At the r2SCAN-L level, Ga2AlBP3Sb (P3m1) ((0001)-plane biaxial strain: +0.75%) shows a D(E) averaged from about 0.2 eV below to about 0.2 eV above E_F of 0.117 states/eV per atom.
According to DFT-PBEsol, RuIrCu2Al2 (Fmm2) has a D(E) averaged from about 0.2 eV below to about 0.2 eV above E_F of 0.530 states/eV per atom.
At the rVV10 level, WHfTe4 (Cm) shows a D(E) averaged from about 0.2 eV below to about 0.2 eV above E_F of 0.692 states/eV per atom.
At the DFT (r2SCAN) level, Sc2CuO4 (I4/mmm) shows a D(E) averaged from about 0.2 eV below to about 0.2 eV above E_F of 0.088 states/eV per atom.
At the mTASK level, Nb2MnIn (P4/mmm) (-1.5% biaxial strain parallel to (001), zero out-of-plane strain) shows a D(E) averaged from about 0.2 eV below to about 0.2 eV above E_F of 0.592 states/eV per atom and an avg. Fermi velocity v_F of 4.484 10⁵ m/s.
According to DFT (r2SCAN), SrAgAl3Ga3 (P4mm) (-1.5% biaxial strain parallel to (100), zero out-of-plane strain) has a D(E) averaged from about 0.2 eV below to about 0.2 eV above E_F of 0.223 states/eV per atom, an E_strained − E_unstrained of 4.811 meV per atom and a mean in-plane stress σ_∥ (positive = tensile) of -2.647 GPa.
At the optB88-vdW level, SrZn4Ge3 (P4/mmm) shows a D(E) averaged from about 0.2 eV below to about 0.2 eV above E_F of 0.237 states/eV per atom.
At the DFT (r2SCAN) level, IrCoCu2Al6 (P3m1) (applied [0001]–[1-100] shear of +6.75%) shows a D(E) averaged from about 0.2 eV below to about 0.2 eV above E_F of 0.235 states/eV per atom, an E_strained − E_unstrained of 18.25 meV per atom and a tangential stress of 5.746 GPa.
According to mBEEF, MnCr5 (Cmmm) has a D(E) averaged from about 0.2 eV below to about 0.2 eV above E_F of 0.894 states/eV per atom.
According to PBEsol+SOC, Heusler NbCo2Al (Fm-3m) (at 8 GPa) has a D(E) averaged from about 0.2 eV below to about 0.2 eV above E_F of 0.442 states/eV per atom, a largest on-site spin moment of 0.964 μB and a maximum absolute local orbital moment of 0.033 μB. In the lab, NbCo2Al (Fm-3m) at ambient pressure shows an ordered moment of 0.67 μB (for Co).
According to DFT (r2SCAN), FeSn4 (P4/mcc) (remark: doubtful) has a D(E) averaged from about 0.2 eV below to about 0.2 eV above E_F of 0.422 states/eV per atom.
At the PBEsol+SOC level, Tm2O2Se (P-3m1) (cell parameters taken from Tm2O2S) shows a D(E) averaged from about 0.2 eV below to about 0.2 eV above E_F of 2.761 states/eV per atom, a largest on-site spin moment of 1.559 μB and a maximum absolute local orbital moment of 2.548 μB.